According to PBEsol, wurtzite AlN (space group P63mc) (+1.2% biaxial strain in the (0001) plane) has a V/N of 10.7 Å3/atom. Measurements on unstrained AlN (P63mc) find a volume of 10.43 Å³/atom (diffraction).
At the PBEsol level, BAlNP (space group Pmm2) shows a V/N of 11.1 Å3/atom.
At the PBE level, rock-salt yttrium monosulfide (space group Fm-3m) shows a V/N of 21.0 Å3/atom. In the lab, YS (Fm-3m) shows a volume of 20.65 Å³/atom (diffraction).
At the PBE level, NaCl-type magnesium selenide shows a V/N of 21.4 Å3/atom.